Calculated properties

Within rev-vdW-DF2, MnO4 (P2/m, no. 10) (ferromagnetic (100) sheets with alternating magnetization) is found to have a calculated E_g of 0.00 eV.
Within DFT (PBEsol), Sc2TaCo (Imm2, no. 44) (+2% (010) biaxial strain) is found to have a calculated E_g of 0.00 eV.
Within N12-SX, Na2YScTe4 (P2/m) is found to have a calculated E_g of 1.48 eV.
Within rVV10, Bi2OS2 (P4/nmm, no. 129) is found to have a calculated E_g of 0.93 eV. Experiment gives it a band gap of 0.99 eV (tetragonal layered, CeOBiS2 type, powder, diffuse reflectance).
Mg3Cd2HgTe6 (Cm, no. 8) (uniaxially strained by -3% along [100]) was studied in M06-SX, where its calculated E_g equals 1.88 eV.
full-Heusler FeCo2Ge (+2% (001) biaxial strain, out-of-plane dimension fixed) was studied in DFT (PBEsol), where its calculated E_g equals 0.00 eV.
Within DFT (PBEsol), Ag2CuAl4 (R3m, no. 160) is found to have a calculated E_g of 0.00 eV.
ordered In0.8Ga0.2N (I-4, no. 82) (+2.4% (001) biaxial strain, out-of-plane dimension fixed) was studied in hybrid DFT (HSE06), where its calculated E_g equals 0.63 eV. In the lab, In0.8Ga0.2N (alloy, P63mc) shows a band gap of 0.98 eV (film, 10 K, photoluminescence).
Within GW (G₀W₀@PBE), WZ AlAs (uniaxially strained by -2% along [0001]) is found to have a calculated E_g of 2.21 eV. Experiment gives unstrained AlAs (F-43m) a band gap of 2.16 eV.
Within hybrid DFT (HSE06), BaAg2HfTeS2Se (P1) is found to have a calculated E_g of 2.37 eV.
ordered Si0.2Ge0.8 (R-3m, no. 166) (+2% (11-20) biaxial strain, out-of-plane dimension fixed) was studied in vdW-DF-C09, where its calculated E_g equals 0.00 eV. In experiments on unstrained Si0.2Ge0.8 (diamond, random alloy, Fd-3m), the band gap is 0.85 eV (300 K).
In2Sn3S3Te3 (R3m, no. 160) was studied in hybrid DFT (HSE06), where its calculated E_g equals 0.00 eV.
Ge3Si2C (P3m1, no. 156) was studied in OFR2, where its calculated E_g equals 0.00 eV.
Within hybrid DFT (HSE06), Si2CP4 (Aea2) (+3.6% shear strain between [010] and [100]) is found to have a calculated E_g of 0.52 eV.
BaSrScSbO6 (R3, no. 146) was studied in DFT-LDA, where its calculated E_g equals 3.70 eV.
Within hybrid DFT (HSE06), Hg5SSeTe3 (R3m) (-1.6% biaxial strain in the (0001) plane) is found to have a calculated E_g of 0.00 eV.
Al2B2N3As (P3m1, no. 156) (fixed Ga2B2N3As cell) was studied in DFT-LDA, where its calculated E_g equals 0.00 eV.
In4PAsSb2 (I-42m, no. 121) was studied in revPBE0, where its calculated E_g equals 0.93 eV.
Within vdW-DF3-opt1, Ta2Mo5 (I4/mmm, no. 139) is found to have a calculated E_g of 0.00 eV.
Ti2Pd2SiGe (P2_1/m, no. 11) (pressure: 8 GPa) was studied in hybrid DFT (HSE06), where its calculated E_g equals 0.00 eV.
La3Ru2Ge3 (C2/m, no. 12) (-2% (010) biaxial strain) was studied in r²SCAN+D3(BJ), where its calculated E_g equals 0.00 eV.
GaBr2 (C2/m, no. 12) (pressure: 3 GPa) was studied in hybrid DFT (HSE06), where its calculated E_g equals 3.40 eV.
Within hybrid DFT (HSE06), W3VCrN5 (R3m, no. 160) (fixed Nb3VCrN5 cell) is found to have a calculated E_g of 0.00 eV.
Within HISS, Y5Ti3N8 (R-3m, no. 166) (uniaxially strained by +0.8% along [1-100]) is found to have a calculated E_g of 0.00 eV.